Calculated properties

BaZn3Si (space group I4mm) was studied in SCAN, where its DOS within ~0.2 eV of EF equals 0.376 states/eV per atom.
rhombohedral BiAlO3 (space group R3c) (+0.8% equibiaxial strain in (11-20)) was studied in TM, where its volume per atom equals 11.1 Å3/atom.
Within LDA, Ti3Sn2S5Se5 (space group P3m1) (P = 4 GPa) is found to have a DOS within ~0.4 eV of EF of 0.290 states/eV per atom.
When unstrained Y2Si2O7 (phase not stated) is measured, the refractive index is 1.738 (at 589 nm, middle principal value). Within HSE06+BSE, β-YPS (space group C2/m) (+2% equibiaxial strain in (001)) is found to have a BSE refractive index at 589 nm of 1.852.
potassium azide (space group R-3m) was studied in GGA-PBEsol, where its hole eff. mass (directional harmonic avg.) equals 2.176 m_e, its G_Hill equals 4.39 GPa, its isotropic Young's modulus in the Voigt–Reuss–Hill (VRH) scheme equals 12.20 GPa, its C11 equals 22.28 GPa and its C12 equals 10.65 GPa.
Within HISS, MgScPdSn (space group F-43m) is found to have a volume per atom of 19.4 Å3/atom.
Experiment gives SrTa2O6 (Pnma) a volume of 13.12 Å³/atom (diffraction). strontium metatantalate (space group C2/m) was studied in HSE, where its volume per atom equals 14.7 Å3/atom.
Within GGA-PBEsol, Sc2SbSe (space group R3m) is found to have a directionally averaged resistivity–mean free path product of 18.80 10⁻¹⁶ Ω m², a product of resistivity and electron mean free path in the ab plane of 14.74 10⁻¹⁶ Ω m², a (ρλ)_c of 41.83 10⁻¹⁶ Ω m², a Poisson's ratio νH in the Hill approximation of 0.273, a speed of sound (longitudinal, polycrystalline) of 4.923 km/s and a vt (polycrystal) of 2.752 km/s.
Rb2ThSnS4 (space group P2/m) was studied in GGA-PBEsol, where its static εr equals 22.9.
Experiment gives unstrained MgS (Fm-3m) a highest zone-centre phonon of 240 cm⁻¹ (infrared spectroscopy). Within r²SCAN, magnesium monosulfide (space group P4_2/mnm) (+1% equibiaxial strain in (110)) (remark: without LO-TO splitting) is found to have a highest Γ-point phonon frequency of 363 cm-1.
Within SevenNet-0 (machine-learned potential), BeCd3Te4 (space group P3m1) is found to have a formation energy from the elements of -0.40 eV/atom.
Within GGA-PBEsol, PbSi7C2Ge6 (space group Imm2) is found to have a frequency of the lowest Γ-point optical mode (negative values denote imaginary frequencies) of 20.05 cm-1.
Within PET-OMAD-S (machine-learned potential), silver orthothiophosphate (space group I-42m) is found to have a frequency of the lowest Γ-point optical mode (negative values denote imaginary frequencies) of 29.06 cm-1.
HfMoSi2C4 (space group P3m1) was studied in WC (remark: doubtful: it includes the strain energy of another functional's geometry), where its formation energy from the elements equals 0.07 eV/atom.
Within r²SCAN+D3(BJ)-ATM, GaAlNAs (space group P3m1) (at 6 GPa) is found to have a DOS within ~0.2 eV of EF of 0.107 states/eV per atom, a direction-averaged ωp of 2.380 eV, an ab-plane unscreened plasma frequency of 2.574 eV, a Drude ħω_p (c-axis component) of 1.935 eV, a directionally averaged resistivity–mean free path product of 48.89 10⁻¹⁶ Ω m² and a product of resistivity and electron mean free path in the ab plane of 39.74 10⁻¹⁶ Ω m².
Within HSE, Fr2CuAgTiSe4 (space group C222) is found to have a calculated band gap of 2.24 eV.